[DFT (r2SCAN)] Y5RuAg2 (space group Pbam, orthorhombic): volume = 26 Å³ per atom
[DFT (r2SCAN)] Rh3CuGa4 (space group I4/mmm): volume = 14 Å³ per atom
[DFT (r2SCAN)] NbRu3Al2 (space group P4/mmm): volume = 14 Å³ per atom
[DFT (r2SCAN)] Y3AgGa3 (space group C2/m, monoclinic): volume = 23 Å³ per atom
[DFT (r2SCAN)] BaIrH5 (space group Pna21, orthorhombic): volume = 12 Å³ per atom
[DFT (r2SCAN)] NbV5Ru6 (space group Cmmm): volume = 14 Å³ per atom
[DFT (r2SCAN)] MgAg14Au (space group Amm2): volume = 17 Å³ per atom
[DFT (r2SCAN)] ZrTa5 (space group Cmmm, orthorhombic): volume = 19 Å³ per atom
[DFT (r2SCAN)] ordered Mg2In0.5Ga0.5 (space group P4/mmm, tetragonal): volume = 24 Å³ per atom
[DFT (r2SCAN)] MnCoB2 (space group Amm2): volume = 8 Å³ per atom
[DFT (r2SCAN)] Ca2RhGa12 (space group P4/mmm, tetragonal): volume = 19 Å³ per atom
[DFT (r2SCAN)] YCuSn (space group P63/mmc): volume = 22 Å³ per atom
[DFT (r2SCAN)] Ba6RhP (space group R-3, rhombohedral): volume = 50 Å³ per atom
[DFT (r2SCAN)] Zr3GeC2 (space group P63/mmc, hexagonal): volume = 15 Å³ per atom
[r2SCAN+rVV10] TaCu3Po4 (space group P-43m): volume = 27 Å³ per atom
[DFT (r2SCAN)] LiTbP4O12 (space group C2/c, monoclinic): volume = 12 Å³ per atom; vs lab value: volume 12.45 Å³/atom (293 K, diffraction)